Computed values

Calculations on MnCuCl4 (P21/c) with r²SCAN+rVV10 yield a density of 3.45 g/cm³ and a cohesive energy of 3.36 eV/atom.
Calculations on AlGeSbO6 (P42nm) with HSE06 yield a calculated band gap of 3.9 eV.
Calculations on Bi2Pb3Si3O12 (P63/m) with r2SCAN yield an electronic permittivity by r2SCAN of 4.49.
With r2SCAN, we obtain for RhAlLi2S4 (C2/c) a volume of 16 Å³/atom.
With r²SCAN+rVV10, we obtain for thiospinel Sc2MnS4 a volume of 21 Å³/atom. In the lab, it shows a volume of 21.30 Å³/atom (diffraction).
With r2SCAN, we obtain for lead fluoride (P4/nmm) a net magnetic moment of 0.0 μB/atom.
With r2SCAN, we obtain for Co4Cs3O12 (P-6m2) a net magnetic moment of 0.5 μB/atom.
With r²SCAN+rVV10, we obtain for K2Rb2CsBr5 (C2/m) a net magnetic moment of 0.0 μB/atom.